Calculated properties

| Compound | Space group | Case | lab value | Functional | Remark | Result |
|---|---|---|---|---|---|---|
| tetragonal Ba1 Ir1 Zr1 | P4/nmm, #129 | - | - | r2SCAN meta-GGA | - | N(E) within ~0.4 eV of E$_{F}$ 0.901 states/eV per atom |
| tetragonal Au2 Sb1 Y5 | I4/mcm, #140 | neutral Y interstitial, supercell size: 32 atoms | - | DFT (PBEsol) | - | N(E) within ~0.4 eV of E$_{F}$ 0.882 states/eV per atom |
| trigonal As2 Yb1 Zn2 | P$\bar{3}$m1, #164 | neutral As vacancy, supercell size: 30 atoms | - | DFT (PBEsol) | doubtful | N(E) within ~0.4 eV of E$_{F}$ 2.444 states/eV per atom |
| orthorhombic Nb2 Se8 Ta1 W1 | Pmm2, #25 | neutral Nb vacancy (site 1 of 2), supercell size: 48 atoms | - | HSE06+D3(BJ) | - | N(E) within ~0.4 eV of E$_{F}$ 0.331 states/eV per atom |
| tetragonal La1 Nb1 O1 P1 | P4/nmm, #129 | N at the O position, substituted fraction x = 1/8 | - | r2SCAN meta-GGA | - | N(E) within ~0.4 eV of E$_{F}$ 0.379 states/eV per atom |
| Nb4IrPd3Si4 | Pm | neutral Pd-on-Nb antisite (site 2 of 4), 24-atom cell | - | mBEEF | - | N(E) within ~0.4 eV of E$_{F}$ 0.499 states/eV per atom |
| tetragonal Au1 Ba2 F2 Te2 | P$\bar{4}$m2, #115 | neutral Ba vacancy, supercell size: 28 atoms | - | DFT-LDA | - | N(E) within ~0.4 eV of E$_{F}$ 0.518 states/eV per atom |
| Sr2AuZn4Sn3 | C222 | Cd substituting for Zn (site 2 of 3), 1 in 12 | - | vdW-DF3-opt2 | - | N(E) within ~0.4 eV of E$_{F}$ 0.339 states/eV per atom |
| Hf4AuS8 | I-4m2 | neutral Au interstitial, 26-atom cell | - | OFR2 | - | N(E) within ~0.4 eV of E$_{F}$ 0.338 states/eV per atom |
| tetragonal Pt$_{3}$Al | P4/mbm, #127 | Ag at the Pt position (site 2 of 3), substituted fraction x = 1/24 | - | HSE06 hybrid DFT | - | N(E) within ~0.4 eV of E$_{F}$ 0.378 states/eV per atom |
| tetragonal Nb1 Si2 Ta2 | P4/mbm, #127 | - | - | SOGGA | - | N(E) within ~0.4 eV of E$_{F}$ 0.555 states/eV per atom |
| BaSbAs | P3m1 | Ni substituting for As, 1 in 9 | - | rVV10 | - | N(E) within ~0.4 eV of E$_{F}$ 0.452 states/eV per atom |
| triclinic Ba3 Ca8 Sr3 | P$\bar{1}$, #2 | - | - | OFR2 | - | N(E) within ~0.4 eV of E$_{F}$ 1.349 states/eV per atom |
| orthorhombic Fe4 Ni5 Pd1 | Pmmm, #47 | neutral Ni vacancy (site 2 of 3), supercell size: 40 atoms | - | DFT (PBEsol) | - | N(E) within ~0.4 eV of E$_{F}$ 0.928 states/eV per atom; electron spin polarization in an energy window around E$_{F}$ -38.42 %; net spin magnetic moment per cell 55.66 μB; largest single-site spin moment (m$_{max}$) 2.782 μB |
| orthorhombic Si3 Zr5 | Fmmm, #69 | Mo at the Zr position (14-fold site), substituted fraction x = 1/20 | - | DFT-LDA | - | N(E) within ~0.4 eV of E$_{F}$ 0.908 states/eV per atom |
| tetragonal B1 Ga2 Ru2 Y1 | P4/mmm, #123 | neutral B antisite on the Ga site, supercell size: 24 atoms | - | r2SCAN meta-GGA | - | N(E) within ~0.4 eV of E$_{F}$ 0.318 states/eV per atom |
| spinel ZnV$_{2}$O$_{4}$ | - | - | ordered moment = 0.8 μB (for V) | BEEF-vdW | not the ground state | N(E) within ~0.4 eV of E$_{F}$ 0.591 states/eV per atom; electron spin polarization in an energy window around E$_{F}$ 88.63 %; largest single-site spin moment (m$_{max}$) 1.812 μB |
| WRh3 | P63/mmc | Ru substituting for Rh, 1 in 18 | - | r2SCAN+rVV10 | - | N(E) within ~0.4 eV of E$_{F}$ 0.650 states/eV per atom |
| Heusler TiCo$_{2}$Al | - | - | ordered moment = 0.35 μB (for Co) | r2SCAN meta-GGA | - | N(E) within ~0.4 eV of E$_{F}$ 0.346 states/eV per atom; electron spin polarization in an energy window around E$_{F}$ 86.38 %; largest single-site spin moment (m$_{max}$) 0.808 μB |
| ZrCu2Sn | P63/mmc | - | - | r2SCAN meta-GGA | - | N(E) within ~0.4 eV of E$_{F}$ 0.260 states/eV per atom |
| Hf2PtAl2 | P4/mbm | neutral Al vacancy, 40-atom cell | - | MVS | - | N(E) within ~0.4 eV of E$_{F}$ 0.411 states/eV per atom |
| rhombohedral N1 O1 Zr6 | R$\bar{3}$, #148 | neutral N vacancy, supercell size: 32 atoms | - | r2SCAN meta-GGA | - | N(E) within ~0.4 eV of E$_{F}$ 0.630 states/eV per atom |
| hexagonal N1 Si3 Zr5 | P6$_{3}$/mcm, #193 | Ge at the Si position, substituted fraction x = 1/12 | - | DFT-LDA | - | N(E) within ~0.4 eV of E$_{F}$ 0.451 states/eV per atom |
| tetragonal Ti1 W7 | P$\bar{4}$m2, #115 | Cr at the W position (site 2 of 3), substituted fraction x = 1/28 | - | HSE12s | - | N(E) within ~0.4 eV of E$_{F}$ 0.552 states/eV per atom |
| Heusler NbNi$_{2}$Sn | - | neutral Nb vacancy, supercell size: 32 atoms | - | AM05 | doubtful | N(E) within ~0.4 eV of E$_{F}$ 0.623 states/eV per atom |
| TiMoS3Se | R3m | - | - | rev-vdW-DF2 | - | N(E) within ~0.4 eV of E$_{F}$ 0.351 states/eV per atom |
| Ca2Ag5Zn5 | Pmmm | Y substituting for Ca (next to 10 Ag and 8 Zn), 1 in 4 | - | r2SCAN meta-GGA | - | N(E) within ~0.4 eV of E$_{F}$ 0.432 states/eV per atom |
| Yb2SnGe2 | P4/mbm | neutral Ge vacancy, 30-atom cell | - | DFT (PBEsol) | doubtful: the average over energy may be far from the value at the Fermi level itself, and can even change the other way | N(E) within ~0.4 eV of E$_{F}$ 4.263 states/eV per atom |
| Ca2Pd4InSb3 | P-4m2 | neutral Ca-on-Pd antisite (site 2 of 3), 30-atom cell | - | HSEsol | - | N(E) within ~0.4 eV of E$_{F}$ 0.360 states/eV per atom |
| rhombohedral Bi1 La2 Te1 | R$\bar{3}$m, #166 | Se at the Te position, substituted fraction x = 1/7 | - | HSE06 hybrid DFT | - | N(E) within ~0.4 eV of E$_{F}$ 0.375 states/eV per atom |
| triclinic ordered Hf$_{0.875}$Zr$_{0.125}$N | P$\bar{1}$, #2 | - | - | DFT (PBEsol) | - | N(E) within ~0.4 eV of E$_{F}$ 0.308 states/eV per atom |
| tetragonal Cu1 Pt2 Y1 | P4/mmm, #123 | Fe at the Pt position, substituted fraction x = 1/16 | - | HSE06 hybrid DFT | doubtful: the cell isn't fully relaxed | N(E) within ~0.4 eV of E$_{F}$ 0.160 states/eV per atom; electron spin polarization in an energy window around E$_{F}$ -6.23 %; net spin magnetic moment per cell 2.213 μB; largest single-site spin moment (m$_{max}$) 3.090 μB |